Computed values

1. Ag₂Mg₄La [P4₂/mnm], (1 0 0) slab: r2SCAN meta-GGA work function 3.06 eV
2. NiWB₂ [Pnma]: r2SCAN meta-GGA calculated density 12.07 g/cm³, E_compound − E_competing phases 32 meV atom⁻¹, crystal binding energy relative to isolated atoms 6.59 eV/atom, total DOS at the Fermi energy 0.22 per eV per atom
3. CoLaSi₂ [Cmcm]: r²SCAN, from the Fermi surface average plasma frequency 4.12 eV
4. cubic diamond (carbon): a calculation of effective masses (r²SCAN on HSE06's structure, without spin-orbit coupling) absolute CBM offset between spin channels 0.00 eV, splitting between the lowest and next conduction bands at the conduction band minimum 3.05 eV, smallest separation ΔE_min to the next band for near-edge hole states 0.00 eV, lowest hole effective mass in any crystal direction 0.42 m_e, highest hole effective mass in any crystal direction 0.42 m_e, depth of the highest opposite-spin valence state below the valence band maximum 0.00 eV [lab value: hole mass 0.75 m_e (diamond, 298 K)]
5. PtNa₂Te₂ [Cmc2₁], gap: own, wavelength: 365, period: 100, width: 30, height: 150: r²SCAN+rVV10, with independent particles index of refraction of the film at 365 nm 2.53, imaginary part of the film's refractive index at 365 nm 1.53
6. MoTiN₂ [Pmmn]: HSE06 hybrid DFT calculated electronic band gap 0.00 eV
7. MoGeAs [C2/m], (1 0 1̄) slab: r2SCAN meta-GGA surface energy σ 1.21 J/m^2
8. half-Heusler TiNiSn [F-43m], temperature: 300, grain: 20: DFT (PBEsol) κ_lat,c (300 K, BTE, PBEsol) 17.34 W/(m·K) [lab value: thermal conductivity 9.3 W/(m K) (300 K)]
9. CuAu-ordered In₀.₅Ga₀.₅P [P4̄m2]: B3LYP calculated E_g^dir 1.66 eV, calculated band gap including spin-orbit coupling 1.62 eV, calculated density 4.29 g/cm³, E_compound − E_competing phases 30 meV atom⁻¹ [lab value: In0.5Ga0.5P (alloy, F-43m): band gap 1.92 eV (298 K, totally disordered alloy, near 1:1 Ga:In); In0.5Ga0.5P (alloy, F-43m): band gap 1.9 eV (295 K)]
10. Sc₂RaF₈ [C2/m]: r2SCAN meta-GGA V/N 12.7 Å^3/atom
11. BaNa₂Si₂O₆ [P2₁]: r2SCAN meta-GGA calculated density 3.60 g/cm³, E_compound − E_competing phases 8 meV atom⁻¹, crystal binding energy relative to isolated atoms 5.64 eV/atom
12. NbO₂ (niobium dioxide) [P2₁/c]: r²SCAN+rVV10 G-modulus 87 GPa, E 233 GPa [lab value: NbO2 (tetragonal, I41/a): shear modulus 97.19 GPa (296 K, Hill average from single-crystal constants, ultrasonic pulse)]